{"compound": "CsAuSiSe3", "space_group": "C2/m", "method": "HSE06", "calculated minimum direct band gap [eV]": 2.55, "calculated E_gap with SO coupling [eV]": 2.30}
{"compound": "Ba3Si6O9N4", "space_group": "P3", "method": "HSE06", "calculated minimum direct band gap [eV]": 6.29, "calculated E_gap with SO coupling [eV]": 6.01, "crystallographic density Dx [g/cm3]": 4.17, "energy above the lowest-energy combination of other phases [meV per atom]": -12}
{"compound": "rhombohedral bismuth triselenide", "space_group": "R-3m", "method": "HSE06", "calculated minimum direct band gap [eV]": 0.69, "calculated E_gap with SO coupling [eV]": 0.10, "expt.": "band gap = 0.27 eV (tetradymite, 298 K), band gap = 0.3 eV (rhombohedral, single crystal)"}
{"compound": "cubic yttrium(III) oxide", "space_group": "Ia-3", "method": "HSE06", "calculated minimum direct band gap [eV]": 5.72, "crystallographic density Dx [g/cm3]": 5.05, "expt.": "band gap = 5.6 eV (approximate value), density = 5.03 g/cm³ (cubic, X-ray density)"}
{"compound": "Mg2ZnWO6", "space_group": "R3", "method": "HSE06", "calculated minimum direct band gap [eV]": 4.65}
{"compound": "InGa3O6", "space_group": "Cm", "method": "r2SCAN", "calculated minimum direct band gap [eV]": 2.46, "expt.": "In0.5Ga1.5O3 (alloy, monoclinic beta-Ga2O3 type (dominant), C2/m): band gap = 4.55 eV (film)"}
{"compound": "AlMo4Se8", "space_group": "F-43m", "method": "HSE06", "calculated minimum direct band gap [eV]": 0.90}
{"compound": "alpha-bismuth orthotantalate", "method": "HSE06", "calculated minimum direct band gap [eV]": 4.49, "expt.": "BiTaO4 (P-1): band gap = 2.77 eV (powder, UV-visible diffuse reflectance)"}
{"compound": "MgZn2Se3", "space_group": "Imm2", "method": "HSE06", "calculated minimum direct band gap [eV]": 2.82}
{"compound": "In2GeSe4", "space_group": "C2/m", "method": "HSE06", "calculated minimum direct band gap [eV]": 1.06}
{"compound": "TlTaWO6", "space_group": "Ima2", "method": "HSE06", "calculated minimum direct band gap [eV]": 4.71}
{"compound": "orthorhombic perovskite YGaO3", "method": "HSE06", "calculated minimum direct band gap [eV]": 5.92}
{"compound": "BaSnS3", "space_group": "Pnma", "method": "HSE06+D3", "calculated minimum direct band gap [eV]": 1.97, "calculated E_gap with SO coupling [eV]": 1.73, "crystallographic density Dx [g/cm3]": 5.00, "energy above the lowest-energy combination of other phases [meV per atom]": -31, "expt.": "BaSnS3 (monoclinic): density = 4.14 g/cm³ (experimental)"}
{"compound": "tetrabasic lead sulfate (Pb5O4(SO4))", "method": "HSE06", "calculated minimum direct band gap [eV]": 3.56, "crystallographic density Dx [g/cm3]": 7.51, "energy above the lowest-energy combination of other phases [meV per atom]": -5, "expt.": "density = 8.095 g/cm³ (monoclinic, calculated from X-ray cell)"}
{"compound": "PtC2O4N3H8Cl2", "space_group": "P-1", "method": "HSE06", "calculated minimum direct band gap [eV]": 3.42, "calculated E_gap with SO coupling [eV]": 3.10}
{"compound": "AgIn2SbTe2", "space_group": "I-4m2", "method": "HSE06+D3", "calculated minimum direct band gap [eV]": 0.63, "calculated E_gap with SO coupling [eV]": 0.39, "crystallographic density Dx [g/cm3]": 6.04, "energy above the lowest-energy combination of other phases [meV per atom]": 26}
{"compound": "GdI2", "space_group": "P63/mmc", "method": "HSE06", "calculated minimum direct band gap [eV]": 1.68}
{"compound": "K2ZnTiO4", "space_group": "Pca2_1", "method": "HSE06", "calculated minimum direct band gap [eV]": 5.41, "crystallographic density Dx [g/cm3]": 3.30, "energy above the lowest-energy combination of other phases [meV per atom]": 0}
{"compound": "GaAl4Sb5", "space_group": "Imm2", "method": "r2SCAN", "calculated minimum direct band gap [eV]": 1.51, "expt.": "Al0.8Ga0.2Sb (alloy, F-43m): band gap = 1.49 eV (300 K, cast ingot, p-type 8.6e17 to 2.8e18 cm-3, optical)"}
{"compound": "MnFeGaO4", "space_group": "Imma", "method": "HSE06", "calculated minimum direct band gap [eV]": 2.07}
{"compound": "IrV3O9", "space_group": "C2/c", "method": "r²SCAN+U", "calculated minimum direct band gap [eV]": 0.86}
{"compound": "tarapacaite (potassium chromate(VI))", "method": "HSE06", "calculated minimum direct band gap [eV]": 4.50}
{"compound": "ScAgPo2", "space_group": "P3m1", "method": "HSE06", "calculated minimum direct band gap [eV]": 1.20, "calculated E_gap with SO coupling [eV]": 0.12}
{"compound": "Zn2GaAsN4", "space_group": "I-4", "method": "HSE06", "calculated minimum direct band gap [eV]": 3.09, "crystallographic density Dx [g/cm3]": 6.04, "energy above the lowest-energy combination of other phases [meV per atom]": 42}
{"compound": "PtHf6Mo11O48", "space_group": "Cm", "method": "HSE06", "calculated minimum direct band gap [eV]": 2.82}
{"compound": "Bi3WO7", "space_group": "C2", "method": "HSE06", "calculated minimum direct band gap [eV]": 1.42}
{"compound": "spinel disodium molybdate", "method": "HSE06", "calculated minimum direct band gap [eV]": 6.00, "expt.": "optical gap = 4.57 eV (absorption edge from [F(R)hv]^2 plot, UV-Vis diffuse reflectance)"}
{"compound": "Sb3O2Se3", "space_group": "I4/mmm", "method": "HSE06", "calculated minimum direct band gap [eV]": 0.13, "calculated E_gap with SO coupling [eV]": 0.07}
{"compound": "NaSc(SO4)2", "space_group": "C2/m", "method": "HSE06", "calculated minimum direct band gap [eV]": 6.18}
{"compound": "Lu2ZrO5", "space_group": "Cmcm", "method": "HSE06", "calculated minimum direct band gap [eV]": 5.93, "calculated E_gap with SO coupling [eV]": 5.76}
{"compound": "Bi2CdO4", "space_group": "P2/c", "method": "HSE06", "calculated minimum direct band gap [eV]": 2.27, "calculated E_gap with SO coupling [eV]": 2.13}
{"compound": "Mg4ZnO5", "space_group": "I4/m", "method": "HSE06", "calculated minimum direct band gap [eV]": 5.72}